Simulation summary

PET-MAD-S 1.6+D3(BJ) (machine-learned potential) gives monoclinic C₇H₄BrNO (P2₁) (at 2 GPa) an average volume per atom of 10 Å^3/atom. In the lab, C7H4BrNO (P21) at ambient pressure shows a volume of 11.71 Å³/atom (100 K, diffraction).
r2SCAN predicts that tetragonal Bi₃Cd₄Cs (P4/mmm) (+1.2% uniaxial strain along [110]) has a ⟨ε⊥⟩ of -0.448 %.
PBEsol predicts that L12 Fe₃Ga (Pm-3m) (-2.25% uniaxial strain along [111], other dimensions held) has an orbital contribution to the magnetic moment of the most magnetic element of 0.057 μB, a strain energy of 7.600 meV atom⁻¹ and a uniaxial stress σ (positive in tension) of -8.909 GPa.
HSE06 predicts that orthorhombic MoOs₃ (Pmmn) has a calculated Eg of 0.0 eV.
r2SCAN predicts that rhombohedral BeCl₆GeKNa (R3) has a ΔHf of -1.6 eV/atom.
HSE06 predicts that orthorhombic LaRuSi₂ (Cmcm) (on the lattice of LaFeSi2) has a calculated Eg of 0.0 eV.
r2SCAN predicts that Sc2Cd (I4/mmm) has a crystal density of 4.873 g/cm³, a mean nearest-neighbor separation of 3.113 Å, a lattice parameter along the a axis of 3.226 Å, a unit-cell parameter c of 13.25 Å and an average Cd-site bond length (8 nearest neighbors) of 3.113 Å.
LDA gives Ir7Al (Fm-3m) a density of states within about 0.2 eV of the Fermi energy of 0.793 states/eV per atom.
r2SCAN predicts that monoclinic Hg₅S₄SeTeZn (Pm) (remark: doubtful) has a ΔHf of -0.3 eV/atom.
r2SCAN gives tetragonal CdGa₂Ir₂ (P4/mbm) a ΔHf of -0.3 eV/atom.
MACE-MPA-0 (machine-learned potential) predicts that hexagonal BFe (P-6m2) (+1.5% uniaxial strain along [1-100]) has an average volume per atom of 8 Å^3/atom. Experiment gives unstrained BFe (Pnma) a volume of 8.23 Å³/atom (300 K, diffraction).
vdW-DF3-opt1 predicts that tetragonal GeHf₂ (I4/mcm) (+3% uniaxial strain along [110]) (remark: doubtful) has a strain energy of 9.931 meV atom⁻¹.
AM05 gives bcc Fe (spins 120° spiral) a magnetic moment of 0.0 μB/atom. When Fe (Im-3m) is measured, the saturation moment per atom is 2.22 μB (from saturation magnetisation).
MACE-MPA-0 (machine-learned potential) predicts that Hg2SSe (I41/amd) has a lowest zone-center optical phonon frequency (negative if imaginary) of 36.31 cm⁻¹.
HSE06 gives tetragonal MnPSrZn (P4/nmm) a magnetic moment of 1.2 μB/atom.
SevenNet-l3i5+D3(BJ) (machine-learned potential) gives C2H7N3O2 (P-1) an average volume per atom of 8 Å^3/atom. In experiments on it, the volume is 7.98 Å³/atom (293 K, diffraction).
EAM (force field) gives tetragonal Au₈Ni (I4/mmm) a lowest zone-center optical phonon frequency (negative if imaginary) of 60.56 cm⁻¹.
optB86b-vdW gives Hf3NbC2Si2 (P3m1) (+4.5% uniaxial strain along [1-100], other dimensions held) a density of states within about 0.2 eV of the Fermi energy of 0.454 states/eV per atom.
PBEsol predicts that a sheet of GeSeTe has a density of states within about 0.2 eV of the Fermi energy of 0.579 states/eV per atom.
r2SCAN+rVV10 gives BAsH5Br (Cmc21) (remark: doubtful) a hole conductivity effective mass (directional harmonic mean) of 3.183 m₀.
PBEsol predicts that orthorhombic Mg₂PtSr (Cmcm) (remark: without LO-TO splitting) has a highest optical phonon frequency at Γ of 267 cm⁻¹.
HSE06+D3 predicts that monoclinic Br₄Ge (C2/c) (at 8 GPa) has a calculated direct gap Eg,dir of 3.918 eV and a hole conductivity effective mass (directional harmonic mean) of 0.600 m₀.
r2SCAN+D3(BJ) predicts that C20H20F6O4PS12 (P-1) (at 3 GPa) has a calculated Eg of 0.0 eV.
SevenNet-0 (machine-learned potential) predicts that NaAgF3 (Pm-3m) has a Voigt–Reuss–Hill shear modulus of 8.52 GPa, a Young's modulus E in the Hill approximation of 24.28 GPa, a highest phonon frequency at q = 0 for the cell used in the calculation of 405.9 cm⁻¹, a Poisson's ratio νH in the Hill approximation of 0.425, a vL (polycrystal) of 4.141 km s⁻¹ and a polycrystalline transverse sound velocity of 1.497 km s⁻¹.
SevenNet-0 (machine-learned potential) predicts that BaCaZn4As4 (Cmmm) has an average volume per atom of 22 Å^3/atom.
PBEsol gives orthorhombic Al₃GaMn₄ (Pmmm) (spins alternating (010) planes) a density of states within about 0.4 eV of the Fermi energy of 0.834 states/eV per atom, a maximum atom-resolved spin moment of 2.538 μB and an E − EFM (FM-initialized reference) of 109.9 meV per Mn atom.
HSE12s gives ZrV2WN2 (I-4m2) a calculated Eg of 0.0 eV.
PBEsol+DMFT gives cubic CoPt₃ (Pm-3m) (-1% biaxial strain in the (110) plane) a long-time d-shell moment in the paramagnet (maximum over sites) of 1.635 μB, a largest instantaneous d-shell magnetic moment of 1.924 μB and a quasiparticle mass renormalisation of 3.214.
PBEsol+D3 gives monoclinic Al₂O₇Sn₂ (C2/c) (remark: doubtful: it includes the strain energy of another functional's geometry) a ΔHf of -2.1 eV/atom.
Stillinger-Weber (force field) predicts that Cd6Zn2Se5Te3 (P3m1) has a lowest zone-center optical phonon frequency (negative if imaginary) of 21.61 cm⁻¹.
SevenNet-l3i5+D3(BJ) (machine-learned potential) gives delafossite CuO₂Sc (R-3m) an average volume per atom of 13 Å^3/atom. Experimentally, it has a volume of 12.75 Å³/atom (diffraction).
HSE06 gives trigonal BeNa₂P₂Sn (P3m1) an average volume per atom of 21 Å^3/atom.